DFT results

Compound, Space group, System, Method, Remark, Result, expt.
SnPb2S3, I4/mmm, +0.75% uniaxial strain along [001], DFT (PBE), -, volume per atom 26.6 Å3/atom, -
GaPt₇, "Fm-3m, cubic", on the lattice of LiPt7, DFT (PBE), -, theoretical energy gap 0.00 eV, -
L10 CuNi, "P4/mmm, tetragonal", -, EAM (force field), -, volume per atom 11.6 Å3/atom, -
HfS₂Se₆Sn₃, -, "isolated sheet, -0.75% biaxial strain in its plane", PET-MAD-S 1.6+D3(BJ) (machine-learned potential), -, E_strained − E_unstrained 1.215 meV per atom; mean in-plane stress (σ_xx + σ_yy)/2 (negative in compression) -0.639 N/m, -
NiAs-type MnSe, P63/mmc, +1% uniaxial strain along [1-100], DFT-LDA, without LO-TO splitting, highest-frequency Γ mode without LO–TO splitting 198 cm^-1, -
wurtzite gallium phosphide, "P6₃mc, hexagonal", -, SevenNet-l3i5+D3(BJ) (machine-learned potential), -, volume per atom 20.2 Å3/atom, GaP (F-43m): volume 20.24 Å³/atom (diffraction)
ordered In₀.₇₅Ga₀.₂₅Se, "Cmmm, orthorhombic", +1.5% uniaxial strain along [001], r2SCAN meta-GGA, -, longest Ga–neighbour distance in the first coordination sphere 2.963 Å; average Poisson strain -0.562 %, -
calcite-type scandium borate, "R-3c, rhombohedral", +3.6% biaxial strain in the (0001) plane, DFT (PBE), -, lattice strain perpendicular to the (0001) planes -3.486 %, -
CsCl-type AgCd, -, -, r2SCAN meta-GGA, -, stiffness matrix element C44 52.92 GPa; ν_H 0.402, -
MoPtTe₄, "P2/m, monoclinic", -, rev-vdW-DF2, -, E_f -0.12 eV/atom, -
AuPb₄Rh, "I422, tetragonal", -1.6% uniaxial strain along [110], DFT (PBEsol), -, average Poisson strain 0.605 %, -
HfN₅Nb₂Ta₂, "I4mm, tetragonal", I4mm order with 40% unlike pairs, PET-OMat-S (machine-learned potential), -, volume per atom 11.1 Å3/atom, -
AgV2Sb3, P-4m2, -, DFT (PBEsol), -, net spin moment 0.33 μB/atom, -
NiAs-type manganese antimonide, -, spins ferromagnetic, MS2, -, theoretical energy gap 0.00 eV, -
Mg3ZnO4, P-6m2, -, PBEsol+D3(BJ), -, theoretical minimum direct band gap 2.692 eV, -
silver (Ag), "Fm-3m, cubic", -, rSCAN, -, D(E) averaged from about 0.2 eV below to about 0.2 eV above E_F 0.257 states/eV per atom; avg. Fermi velocity v_F 14.72 10⁵ m/s; Voigt–Reuss–Hill shear modulus 30.92 GPa; modulus of elasticity (Hill average) 84.55 GPa; stiffness matrix element C11 127.9 GPa; stiffness matrix element C12 95.16 GPa, "shear modulus 29 GPa (polycrystal, cast block, average over directions, torsion), Young's modulus 78 GPa (approximate), C11 124 GPa (A1, single crystal, 298 K, adiabatic), C12 93.7 GPa (single crystal, 300 K, adiabatic)"
AlInMnNi, "P4/mmm, tetragonal", +2% biaxial strain in the (001) plane, DFT-LDA, -, volume per atom 13.6 Å3/atom, -
Hf₂S₃Se₃Sn, -, "isolated sheet, +3% biaxial strain in its plane", r2SCAN meta-GGA, -, theoretical energy gap 0.92 eV, -
F₆GeKNa, "F-43m, cubic", -, DFT (PBE), doubtful, directionally averaged hole effective mass (harmonic mean) 4.891 m_e, -
Bi₅MnPr₃, "P6₃/mcm, hexagonal", -, DFT (PBE), -, cell parameter a 9.693 Å; c lattice constant 6.580 Å, "a = 9.585, c = 6.431 Å (193 K, X-ray diffraction)"
β-tin-type InSb, I-4m2, -, PET-OMAD-S (machine-learned potential), -, volume per atom 26.7 Å3/atom, InSb (F-43m): volume 34.12 Å³/atom (diffraction)
CrCs₂F₁₀V, "Pmc2₁, orthorhombic", -, PBE+U, -, E_f -3.04 eV/atom, -
Ge2As2Te5, P-3m1, +2.4% biaxial strain in the (0001) plane, rev-vdW-DF2, -, volume per atom 29.0 Å3/atom, -
ordered Zn₀.₅Hg₀.₅S₀.₅Se₀.₅, "R3m, rhombohedral", -, PET-OMat-S (machine-learned potential), -, E_f -0.43 eV/atom, -
magnesium silicon arsenide (MgSiAs₂), "P3m1, trigonal", -, r2SCAN+D3(BJ), -, theoretical energy gap 0.00 eV, MgSiAs2 (I-42d): band gap 1.83 eV
ordered PbHf₀.₅Ti₀.₅O₃, "Amm2, orthorhombic", -, B3LYP, -, theoretical energy gap 3.89 eV, -
Ti2PdZn, P4/mmm, -2% biaxial strain in the (001) plane, PET-OMAD-S (machine-learned potential), -, E_strained − E_unstrained 1.565 meV per atom; mean in-plane normal stress in the tension-positive convention -0.742 GPa, -
CdI2-type platinum diselenide, -, -2% biaxial strain in the (0001) plane, PBE+D3(BJ), -, cell parameter a 3.696 Å; c lattice constant 4.949 Å; density ρ 10.01 g/cc; average nearest-neighbour interatomic distance 2.512 Å; minimum first-shell distance around Pt 2.512 Å; longest Pt–neighbour distance in the first coordination sphere 2.512 Å, "unstrained PtSe2 (Cd(OH)2 type, P-3m1): a = 3.728, c = 5.081 Å (293 K, X-ray powder diffraction); unstrained PtSe2 (P-3m1): density 9.53 g/cm³"
CLi, "Immm, orthorhombic", +4.5% biaxial strain in the (001) plane, MACE-MPA-0 (machine-learned potential), -, lowest zone-center optical phonon frequency (negative if imaginary) 255.2 cm^-1, -
ordered Mg₀.₅Zn₀.₅O, "Cm, monoclinic", -2% uniaxial strain along [100], DFT (PBEsol), -, longest O–neighbour distance in the first coordination sphere 1.994 Å; average Poisson strain 0.652 %, -
cubic O₆Pb₂ScTa, -, -, RPBE, -, theoretical energy gap 2.71 eV, -
Bi₂CaO₉V₂, "Aea2, orthorhombic", -, PBE+U, -, largest local magnetic moment (spin contribution) 0.000 μB, -